GGA-PBEsol gives tetragonal PdWHf2 in P4/mmm (uniaxial strain ε = +1.5% along [110]) a density of states within about 0.2 eV of the Fermi level of 0.678 states/eV per atom, a mean Fermi velocity of 4.347 10⁵ m/s, an energy relative to the unstrained cell of 2.619 meV/atom and a uniaxial stress, positive in tension of 3.035 GPa. GAM predicts that monoclinic Na2KPO3S in Cm has a mean electronic relative permittivity of 2.675 and a long-wavelength refractive index (mean over directions) of 1.635. GGA-PBEsol predicts that rhombohedral TaRb3SeTe3 in R3m (at the lattice parameters of K3TaSeTe3) has a static dielectric constant of 8.1. GGA-PBEsol gives cubic Sr3BaO4 in Pm-3m a highest zone-centre vibration of the computed cell of 291.7 cm⁻¹ and an energy of mixing from BaO and SrO in the Fm-3m structure of 38.09 meV/atom. vdW-DF-C09 gives tetragonal Ir3Fe in P4/mmm (biaxial ε_∥ = +1.5%, (001) plane) a theoretical band gap of 0.00 eV. GGA-PBEsol gives RbK2LaCl6 in R3 a formation energy of -2.19 eV/atom. In experiments on Ni3Co (alloy, Fm-3m), the ordered moment is 1.9 μB (for Co, neutron diffuse scattering). GGA-PBEsol predicts that L12 Ni3Co in Pm-3m has a density of states within about 0.2 eV of the Fermi level of 1.505 states/eV per atom, a mean Fermi velocity of 2.223 10⁵ m/s, a spin polarisation near the Fermi level of -78.79 % and a largest spin moment on one atom of 1.701 μB. GGA-PBEsol predicts that BaCaSnF8 in Cm has a mean electron effective mass of 0.78 m_e. GGA-PBEsol gives triclinic Ga2MnS3O in P1 a mean electron effective mass of 1.24 m_e. LDA predicts that trigonal W2InScO8 in P-3m1 (under 4 GPa) has a theoretical band gap of 2.57 eV. r²SCAN predicts that monoclinic Bi2HfBaO8 in C2/m has a volume of 16.0 Å³/atom. HISS predicts that monoclinic NbTaHf4C6 in C2/m has a volume of 11.9 Å³/atom. GGA-PBEsol gives rhombohedral AlAgSe2 in R-3m a static dielectric constant of 11.0. GGA-PBEsol predicts that NiAl2 in Cmcm has a phonon-limited resistivity at 300 K of 16.5 μΩ cm. r²SCAN gives trigonal In3N2P in P3m1 (uniaxial strain ε = +1% along [11-20]) a lattice constant a of 3.735 Å, a lattice constant c of 18.38 Å, a density of 5.993 g/cm³, a mean distance to the nearest neighbour of 2.246 Å, a shortest distance from In to its first shell of neighbours of 2.165 Å and a longest distance from In to its first shell of neighbours of 2.512 Å. TASK gives LaAgSi in I41md a density of states within about 0.2 eV of the Fermi level of 0.459 states/eV per atom. HSE gives monoclinic La3Rb3S3Te2Se in Cm (at the lattice parameters of K3La3S3Te2Se) a theoretical smallest direct gap of 2.945 eV. r²SCAN gives rhombohedral Al2Ga3N2Sb3 in R3m a volume of 21.5 Å³/atom. r²SCAN predicts that rhombohedral RhIr3Sr2 in R-3m has a density of states within about 0.2 eV of the Fermi level of 0.906 states/eV per atom, a Drude plasma energy (mean over directions) of 3.708 eV, a Drude plasma energy (in the basal plane) of 3.930 eV, a Drude plasma energy (along c) of 3.218 eV, a resistivity times mean free path, ρλ (mean over directions) of 13.52 10⁻¹⁶ Ω m² and a resistivity times mean free path, ρλ (in the basal plane) of 11.94 10⁻¹⁶ Ω m². r²SCAN predicts that tetragonal Al2GaSc2N5 in I-4m2 (at the lattice parameters of In2GaAl2N5) has a mean distance to the nearest neighbour of 1.987 Å and a mean distance from the Sc site to its 4 nearest neighbours of 2.091 Å. GGA-PBEsol gives tetragonal Na4OBrI in I4mm an elastic constant C33 of 40.51 GPa, an elastic constant C44 of 8.93 GPa, a Poisson's ratio (Hill average) of 0.271, a longitudinal speed of sound in a polycrystal of 3.561 km/s, a transverse speed of sound in a polycrystal of 1.997 km/s and an elastic Debye temperature of 233.1 K. LDA gives rhombohedral Pb2FeLiO6 in R3 a theoretical band gap of 0.00 eV. HSE gives KRhF6 in R-3 a largest spin moment on one atom of 1.193 μB. GGA-PBEsol gives triclinic In4S2Te3Se in P1 (biaxially strained by +2% in the (010) plane, cell otherwise fixed) a theoretical band gap of 0.87 eV.